According to DFT (r2SCAN), the (21-30) surface of Zr7Pt3 (P63mc) has a surface energy of 1.75 J m-2. At the DFT (r2SCAN) level, Zr5Sn3Si(10-10) (P63/mcm) shows a work function Φ of 4.31 eV. According to DFT-PBEsol, CoNi7Si8(01-2) (P-1) (spin-unpolarized) has a surface energy of 2.15 J m-2. At the r2SCAN+rVV10 level, Sb2TeSe2 (R-3m) shows a crystallographic density Dx of 6.05 g/cm³, a decomposition energy (negative if stable) of 48 meV/atom and a cohesive energy Ec of 2.87 eV per atom. At the DFT (r2SCAN) level, ReGe2 (C2/m) shows a crystallographic density Dx of 11.40 g/cm³, a decomposition energy (negative if stable) of 34 meV/atom, a cohesive energy Ec of 5.07 eV per atom and a density of states at the Fermi energy of 0.38 per eV per atom. At the G0W0 with spin-orbit coupling level, Li2ZnI4 (Pnma) shows a computed energy gap of 4.97 eV. According to DFT (r2SCAN), Y3Mg2Pd3 (P63/mcm) has an atomic volume of 21.8 Å3/atom. At the r2SCAN+rVV10 level, BeHfTe (P4/nmm) shows an atomic volume of 21.4 Å3/atom. According to DFT (r2SCAN), Bi5Se5S2 (C2/m) has an incompressibility of 30 GPa. According to hybrid DFT (HSE06), Mg2HgSe3 (P-4m2) has a computed minimum vertical gap between the valence and conduction bands of 1.53 eV. According to hybrid DFT (HSE06), a neutral V_O center in ScIn(PO4)2 (C2/m) (in the oxygen-rich limit) has a defect formation enthalpy ΔHf of 4.17 eV. According to DFT (r2SCAN), NbMn2Ni9 (P4/mmm) has a G of 100 GPa and a Young's modulus E of 256 GPa. At the DFT (r2SCAN) level, SrCu3Si2 (P6/mmm) shows an atomic volume of 16.0 Å3/atom. At the TASK level, scheelite-type NaReO4 shows a computed energy difference ΔEg between the smallest direct and fundamental band gaps in TASK of 0.00 eV. At the r2SCAN+rVV10 level, Ti4C3(20-1) (C2/m) shows a surface energy of 2.23 J m-2. At the DFT (r2SCAN) level, SrHf4N6 (C2/m) shows a G of 99 GPa and a Young's modulus E of 249 GPa. At the band alignment in G0W0 (on r2SCAN's bands) level, Pb2BrClF2(110) (P4mm) (remark: a learned potential puts a cut that couldn't be used 0.19 J/m² lower) shows a G0W0 ionization potential of 8.10 eV and an E_vac − E_CBM (G0W0, most stable face) of 3.19 eV. According to DFT (r2SCAN), Y7V8AsO32 (I-4) has a formation energy of -3.07 eV per atom. According to r2SCAN+rVV10, defect chalcopyrite ZnGa2Te4 has a formation energy of -0.44 eV per atom. At the r2SCAN, against HSE06's band edges level, a K_Mg center in rock-salt MgO shows an acceptor CTL w.r.t. VBM of 1.41 eV and a trap depth of the deepest defect level, relative to the nearest band edge of 1.41 eV. According to hybrid DFT (HSE06), stannite Cu2CdGeSe4 (I-42m) has a computed minimum vertical gap between the valence and conduction bands of 0.93 eV, a computed band gap with SOC of 0.85 eV, a crystallographic density Dx of 5.58 g/cm³ and a decomposition energy (negative if stable) of -13 meV/atom. Experimentally, Cu2CdGeSe4 (I-42m) has a band gap of 1.2 eV (α, stannite type), a band gap of 1.2 eV (tetragonal stannite, single crystal, 300 K, optical absorption) and a density of 5.45 g/cm³ (α, stannite type). At the r2SCAN+rVV10 level, InSn3Sb (P21/m) shows a G of 10 GPa and a Young's modulus E of 29 GPa. According to DFT (r2SCAN), Ca3Ag2Al7(02-21) (R-3m) has a surface energy of 0.98 J m-2. At the r2SCAN's bands with HSE06's correction to the gap (with spin-orbit coupling) level, SbSiTe3 (R-3) (temperature: 300, carriers: holes, doping: 19) shows a computed band gap with SOC of 0.75 eV. As measured, it has a band gap of 0.6 eV (powder, optical absorption edge).